Benchmark for 3R-CuAlO2

### Bulk modulus
| source | value | notes |
|---|---|---|
| LDA | 195.8 GPa | calculated |
| PET-OMat-S (machine-learned potential) | 165.7 GPa | calculated |
| PBEsol | 182.3 GPa | calculated |
| r2SCAN+rVV10 | 192 GPa | calculated |
| SevenNet-l3i5 (machine-learned potential) | 171.7 GPa | calculated |
| BLYP | 141.3 GPa | calculated |
| HSE06 | 183 GPa | calculated |
| r2SCAN | 188 GPa | calculated |
| PBE | 167.9 GPa | calculated |
| r2SCAN+U | 185 GPa | calculated |
| PBEsol+D3 | 181.9 GPa | calculated |
| PET-OMAD-S (machine-learned potential) | 179.8 GPa | calculated |
| SevenNet-0 (machine-learned potential) | 163.7 GPa | calculated |
| measured | 200 GPa | high-pressure X-ray diffraction |

### Electronic dielectric constant
| source | value | notes |
|---|---|---|
| r2SCANh | 4.83 | calculated |
| r2SCAN | 5.25 | calculated |
| PBE | 5.511 | calculated |
| PBE+D3 | 5.65 | calculated |
| r2SCAN shifted to the HSE06 gap | 4.59 | calculated |
| RPBE | 5.51 | calculated |
| revPBE | 5.53 | calculated |
| HSE06+D3 | 4.62 | calculated |
| LDA | 5.69 | calculated |
| r2SCAN0 | 4.37 | calculated |
| r2SCAN with independent particles and r2SCAN's gap, on the r2SCAN structure | 5.27 | calculated |
| PBEsol | 5.653 | calculated |
| HSE06 | 4.56 | calculated |
| PBE0 | 4.53 | calculated |
| measured | 3.6 | single crystal, along c, refractive index from interference fringes |
| measured | 5.1 | single crystal, in the basal plane, fit to refractive-index dispersion from interference fringes |

### Lattice constant c
| source | value | notes |
|---|---|---|
| PBE0 | 16.93 Å | calculated |
| r2SCAN0 | 16.85 Å | calculated |
| PBE | 17.12 Å | calculated |
| HSEsol | 16.79 Å | calculated |
| RPBE | 17.25 Å | calculated |
| r2SCAN+rVV10 | 16.92 Å | calculated |
| r2SCAN | 16.97 Å | calculated |
| revPBE+D3 | 17.06 Å | calculated |
| PBEsol | 16.93 Å | calculated |
| BLYP | 17.21 Å | calculated |
| HSE06+D3 | 16.85 Å | calculated |
| r2SCANh | 16.9 Å | calculated |
| HSE06 | 16.93 Å | calculated |
| LDA | 16.72 Å | calculated |
| measured | 16.95 Å | delafossite |